Computed values

Within DFT (PBEsol), InNbO4 in Pnc2 (-1.2% biaxial strain in the (001) plane) is found to have a volume of 12.0 Å³/atom. In experiments on unstrained InNbO4 (P2/c), the volume is 11.96 Å³/atom (diffraction).
Within PET-OMat-S (machine-learned potential), the Mg-Y-Cu-Ni compound Mg$_3$Y$_6$Cu$_2$Ni in Cmmm is found to have a volume of 23.9 Å³/atom.
Within AM05, the Ru-Co-Al compound RuCo$_2$Al$_3$ in P4/mmm is found to have a volume of 11.9 Å³/atom.
Within PET-OMat-S (machine-learned potential), full-Heusler TiRu$_2$Al is found to have a volume of 14.1 Å³/atom.